First-principles data

(001) rocksalt TiC surface (Fm-3m), 10.7 Å thick
functional: DFT (LDA)
WF: 4.9 eV
experiment: work function = 3.8 eV ((001) face, experiment quoted from Oshima et al.)

(001) face-centered cubic Au surface, 6.1 Å thick
functional: DFT (PBEsol)
WF: 5.3 eV
experiment: work function = 5.47 eV (fcc, single crystal, (001) face)

(11-20) hcp Al surface, 7.1 Å thick
functional: DFT (PBEsol)
WF: 4.2 eV
experiment: Al (Fm-3m): work function = 4.41 eV

Mo2C (Pbcn), (001) surface, 5.2 Å film
functional: DFT (PBEsol)
WF: 4.2 eV
experiment: Mo2C (phase not stated): work function = 4.74 eV

(0001) hexagonal Cu3Sn surface (P63/mmc), 8.6 Å thick
functional: r2SCAN+D3(BJ)
WF: 4.5 eV

IrPtSi2, (100) film, thickness: approx. 7 Å, indexing: ordered cell, substitution: Ni for outermost Ir
functional: DFT (LDA)
WF: 5.0 eV

TaNbGa6 (C2/m), (010) surface, 5.7 Å film
functional: DFT (PBE)
WF: 4.3 eV

NbMoS4 (Pmma), sheet, 2 layers
functional: PBE+D3(BJ)
WF: 6.0 eV